We ran PBEsol on beta-Ge3N4 in P63/m and found that its mean clamped-ion dielectric constant is 5.186, its zero-frequency electronic refractive index (directional average) is 2.277 and its birefringence Δn (ne − no) is 0.026. In the lab, Ge3N4 (Fd-3m) shows a refractive index of 2.4 (Brillouin scattering combined with laser ultrasonics).

When ordered AlP0.5As0.5 in #160 is calculated with AM05, the mean clamped-ion dielectric constant is 8.780, the zero-frequency electronic refractive index (directional average) is 2.963 and the birefringence Δn (ne − no) is 0.000.

When K2TaNbO6 in I4mm is calculated with PBEsol, the mean clamped-ion dielectric constant is 5.744 and the zero-frequency electronic refractive index (directional average) is 2.397. In experiments on KTa0.5Nb0.5O3 (alloy), the refractive index is 2.275 (film, at 488 nm).

We ran PBEsol on CaCdZn2O4 in #38 (remark: doubtful) and found that its mean clamped-ion dielectric constant is 5.087 and its zero-frequency electronic refractive index (directional average) is 2.256.

When hexagonal Lu2O3 is calculated with PBEsol, the mean clamped-ion dielectric constant is 4.632, the zero-frequency electronic refractive index (directional average) is 2.152 and the birefringence Δn (ne − no) is -0.036. In the lab, Lu2O3 (Ia-3) shows an electronic permittivity of 4 and a refractive index of 1.9349 (at 589 nm).

We ran r2SCAN+D3(BJ)-ATM on ordered Na0.25Li0.75H in #221 and found that its mean clamped-ion dielectric constant is 3.467.

We ran PBEsol on Y2ScInF12 in I-42m and found that its mean clamped-ion dielectric constant is 2.092, its zero-frequency electronic refractive index (directional average) is 1.446 and its birefringence Δn (ne − no) is -0.004.

When Rb3Au3Sb2 in #166 is calculated with PBEsol (remark: doubtful), the mean clamped-ion dielectric constant is 9.312 and the zero-frequency electronic refractive index (directional average) is 3.051.